Simulation summary

InPd$_{3}$Sr$_{2}$ [R$\bar{3}$m]
functional: PBEsol
elastic constant C$_{33}$: 153.4 GPa
elastic constant C$_{44}$: 21.56 GPa
ν$_{VRH}$: 0.326
polycrystalline longitudinal sound velocity: 3.919 km s⁻¹
transverse elastic wave velocity in the polycrystal: 1.990 km s⁻¹
Debye temperature from elastic wave velocities: 239.9 K

magnesium metavanadate [C2/m], -2.4% uniaxial deformation along [100]
functional: PBEsol
remark: doubtful: a label or description may not fit the structure that was computed
unit cell dimension a: 9.656 angstrom
b-axis length: 3.486 angstrom
c-axis length: 6.985 angstrom
theoretical density: 3.183 g/cc
mean nearest-neighbour distance: 1.734 angstrom
smallest first-neighbour distance of magnesium: 2.020 angstrom
expt.: MgV2O6 (monoclinic brannerite-type, C2/m): a = 9.296, b = 3.5, c = 6.741 Å (powder XRD, on the paper's own axes)